DFT results

lanthanum scandium aluminum oxide La2ScAlO6 (space group R-3) by hybrid DFT (HSE06) → mean atomic volume 12.0 A^3/atom
CsSnI2Br (space group Pnma) by r2SCAN+rVV10 → mean atomic volume 43.1 A^3/atom
lanthanum yttrium cobalt iodide LaY4CoI8 (space group P4/m) by r2SCAN+U+rVV10 → mean atomic volume 39.4 A^3/atom
iron titanium oxide Fe3TiO6 (space group P1) by r2SCAN+U → mean atomic volume 10.3 A^3/atom
TcMoN10Cl4 (space group Cm) by r2SCAN+rVV10 → mean atomic volume 17.8 A^3/atom
Mg3Li3Ge2Si (space group P-62m) by DFT (PBE) → mean atomic volume 17.5 A^3/atom
rubidium lithium zinc bromide RbLiZnBr4 (space group I-4) by DFT (r2SCAN) → mean atomic volume 33.2 A^3/atom
face-centered cubic Pr by DFT (r2SCAN) → mean atomic volume 36.6 A^3/atom; vs measured: volume 34.37 Å³/atom (diffraction)
OsSr4O6Cl (space group P-1) by r2SCAN+rVV10 → mean atomic volume 17.9 A^3/atom
La-Mg-Ni compound LaMg2Ni9 (space group R-3m) by DFT (PBEsol) → mean atomic volume 13.2 A^3/atom
iron fluoride FeF3 (space group C2) by r2SCAN+U → mean atomic volume 14.1 A^3/atom; vs measured: FeF3 (R-3c): volume 12.98 Å³/atom (diffraction)
Mn2IBrCl2 (space group R3m) by r2SCAN+U+rVV10 → mean atomic volume 26.6 A^3/atom
monoclinic RuP4 by r2SCAN+rVV10 → mean atomic volume 15.4 A^3/atom; vs measured: RuP4 (P-1): volume 15.44 Å³/atom (diffraction)
thallium gallium telluride TlGaTe2 (space group I4/mcm) by r2SCAN+rVV10 → mean atomic volume 30.8 A^3/atom; vs measured: volume 30.48 Å³/atom (diffraction)
CrKPO4 (space group C2/c) by DFT (PBEsol) → mean atomic volume 13.8 A^3/atom
V-Cr compound VCr4 (space group I4/m), no spin by DFT (PBE) → mean atomic volume 11.9 A^3/atom
vacancy-ordered double perovskite TiCs2Br6 by r2SCAN+rVV10 → mean atomic volume 33.2 A^3/atom
TaBaO2F3 (space group P2_1) by r2SCAN+rVV10 → mean atomic volume 14.7 A^3/atom
CdS2O6 (space group R-3) by r2SCANh → mean atomic volume 14.4 A^3/atom
CrLi4Se2Br3 (space group P-3m1) by r2SCAN+rVV10 → mean atomic volume 19.1 A^3/atom
Gd2Pd2Pt5 (space group C2/m) by DFT (r2SCAN) → mean atomic volume 17.9 A^3/atom
LiMn2P2O8 (space group P1) by DFT (r2SCAN) → mean atomic volume 10.7 A^3/atom
hafnium zirconium tantalum silicide HfZrTa4Si2 (space group I-4m2) by DFT (PBE) → mean atomic volume 18.3 A^3/atom
HgSe3S3 (space group P-1) by r2SCAN+rVV10 → mean atomic volume 27.1 A^3/atom
half-Heusler PdMnTe by DFT (PBE) → mean atomic volume 21.1 A^3/atom
NaLaO4 (space group I4_1/a) by DFT (r2SCAN) → mean atomic volume 14.1 A^3/atom
C4N2Cl6 (space group P-1) by r2SCAN+D4 → mean atomic volume 21.9 A^3/atom
Na2N3Br (space group P2_1/c) by r2SCAN+rVV10 → mean atomic volume 17.9 A^3/atom
zirconium platinum silicide ZrPtSi (space group Pnma) by DFT (PBE) → mean atomic volume 16.6 A^3/atom; vs measured: volume 16.17 Å³/atom (295 K, diffraction)
barium mercury oxide BaHgO2 (space group R-3m) by r2SCAN+rVV10 → mean atomic volume 23.4 A^3/atom; vs measured: BaHgO2 (P6322): volume 20.59 Å³/atom (diffraction)
NaB3O5 (space group Cc), no spin by DFT (PBE) → mean atomic volume 10.6 A^3/atom; vs measured: NaB3O5 (P21/c): volume 11.12 Å³/atom (diffraction)
Gd2CoGa3 (space group P6/mmm) by DFT (r2SCAN) → mean atomic volume 19.9 A^3/atom